Simulation summary

VNbO4 (Pbcn)
functional: r²SCAN
calculated bandgap: 0.00 eV

GaAl5P3As3 (Pm), neutral P monovacancy (V_P) (site 2 of 3), 24-atom supercell
functional: r²SCAN
average nearest-neighbor outward relaxation at the defect site: -0.094 angstrom
largest atomic shift in the host crystal: 0.333 angstrom

half-Heusler MgPdSb, Sn-on-Sb substitution (Sn_Sb), doped with 7.69% tin
functional: PBEsol
density of electronic states g(E) within roughly 0.4 eV on either side of the Fermi level: 0.393 states/eV per atom

rock-salt AmP(001) surface, 11.3 Å slab
functional: r²SCAN
magnetic moment: 3.00 μB/atom

SnPtTeS3 (P1)
functional: LDA
remark: doubtful: it includes the strain energy of another functional's geometry
mixing energy relative to SnPtTe4 and SnPtS4 in the C2/m structure: 12.88 meV/atom

LiZrCu2Au2 (Imm2)
functional: LDA
density of electronic states g(E) within roughly 0.4 eV on either side of the Fermi level: 0.579 states/eV per atom

LaYPS(11-20) surface (R3m), 10.1 Å slab
functional: HSE06
workfunction: 2.54 eV

LaPt4Ag (F-43m), Cu substituting for Pt, 1 in 16
functional: HSE06
remark: doubtful
ΔE_sub: 0.64 eV

Tl3InCu2Cl4Br4 (Amm2)
functional: PBEsol
mean bond length at the In site for 9-fold coordination: 3.269 angstrom

Na3Ba3As2Bi(10-10) surface (P-62m), 14.2 Å slab
functional: HSE06
electron affinity (EA): 1.57 eV

Li2O(010) surface (Pnma), 4.6 Å slab
functional: r²SCAN+rVV10
ionisation energy: 4.05 eV

SrPtPdO6(11-20) surface (P312), 7.8 Å slab
functional: PBEsol+DMFT
largest paramagnetic-state d-shell local moment at long times: 0.058 Bohr magnetons
max. d-shell μ_inst: 1.167 Bohr magnetons
quasiparticle mass enhancement factor m*/mb: 1.010

4Ha-NbSe2, Na-on-Nb substitution (Na_Nb) (site 1 of 3), 1/16 substitution
functional: optPBE-vdW
remark: doubtful: the cells may differ in a second way, such as a distortion that only some of them made, so their differences needn't come from the stated change
ΔE_sub: 2.62 eV

Co7Ni (Fm-3m)
functional: MEAM (force field)
enthalpy of mixing ΔH_mix with respect to pure Fm-3m nickel and Fm-3m cobalt: -15.34 meV/atom
Voigt-Reuss-Hill Poisson ratio ν_VRH: 0.308
longitudinal wave speed cL in a polycrystal: 6.135 km/s
speed of sound (shear waves, polycrystal): 3.234 km/s
ΘD (elastic): 483.6 K

MgPtPdGe (F-43m), neutral Pt monovacancy (V_Pt), 32-atom supercell
functional: PBEsol
density of electronic states g(E) within roughly 0.4 eV on either side of the Fermi level: 0.438 states/eV per atom

Ta4MoSi3C8 (P3m1), neutral C monovacancy (V_C) (site 4 of 8), 48-atom supercell
functional: r²SCAN
average nearest-neighbor outward relaxation at the defect site: -0.131 angstrom
largest atomic shift in the host crystal: 0.152 angstrom

MnCo2Sn3 (Cmmm)
functional: PBEsol+DMFT
largest paramagnetic-state d-shell local moment at long times: 3.020 Bohr magnetons
max. d-shell μ_inst: 3.260 Bohr magnetons

Pb4S3Se (P21/m), (010) surface, 8.4 Å film
functional: HSE06
electron affinity (EA): 3.04 eV

Ti6CSb2 (P-62m), neutral Sb interstitial (Sb_i), 27-atom supercell, elemental reference states
functional: optPBE-vdW
remark: doubtful: it includes the strain energy of another functional's geometry
E_form: 1.72 eV

KLi2As (R-3m)
functional: rev-vdW-DF2
remark: doubtful: it includes the strain energy of another functional's geometry
formation energy per atom: -0.61 eV/atom

La5SnGe2 (Fmmm), neutral O interstitial (O_i), 32-atom supercell, elemental reference states
functional: HSE06
remark: doubtful: it includes the strain energy of another functional's geometry
E_form: -6.15 eV

Si-III, substitutional Na impurity (Na_Si), 1/64 substitution
functional: r²SCAN+rVV10
calculated highest occupied to lowest unoccupied eigenvalue gap: 0.000 eV

HfTiMoSi6 (P2), vanadium-on-Hf substitution, 1/4 substitution
functional: r²SCAN
unit-cell parameter a: 4.722 angstrom
unit-cell edge length b: 6.533 angstrom
c-axis length: 4.732 angstrom
average bond length at the dopant site (10 nearest neighbors): 2.619 angstrom
relative change in volume per atom: -2.041 %

Sr4RuFe3O12 (P4/mmm), neutral O monovacancy (V_O) (site 4 of 4), 40-atom supercell
functional: PBEsol
remark: doubtful: the cells may be in different spin or electronic states, so their differences needn't come from the stated change
total spin moment ms of the cell: 21.47 Bohr magnetons

W2S2SeTe (Cm), two-dimensional (2D) nanosheet, 1L
functional: LDA
effective mass of electrons: 0.43 m_0

TaPt2Se3Te3 (Cm)
functional: MACE-MPA-0 (machine-learned potential)
remark: without LO-TO splitting
highest phonon wavenumber at q = 0 (without LO–TO splitting): 239 cm⁻¹

Co5InRhNi (Pm)
functional: SOGGA
calculated bandgap: 0.00 eV

Li2MnBr5 (Cm), Ni-on-Mn substitution (Ni_Mn), 1/4 substitution
functional: PBEsol
total spin moment ms of the cell: 3 Bohr magnetons
largest single-site spin moment (m_max): 3.589 Bohr magnetons

fluorite-type NpH2
functional: MACE-MPA-0 (machine-learned potential)
remark: not the ground state
atomic volume: 12.1 Å³/atom

Sc4ZrTi3Co8 (Pm-3m)
functional: r²SCAN
remark: doubtful
magnetic moment: 0.27 μB/atom

Ga2SeTe2 (Cm)
functional: r²SCAN
calculated maximum gap around the Fermi energy: 1.508 eV
calculated highest occupied to lowest unoccupied eigenvalue gap: 1.508 eV
experimental value: Ga2SeTe2 (defect zincblende, vacancies without long-range order, F-43m): band gap = 1.27 eV (optical transmission and reflectance)

HfTi2B4 (Immm)
functional: r²SCAN
density of electronic states g(E) within roughly 0.4 eV on either side of the Fermi level: 0.332 states/eV per atom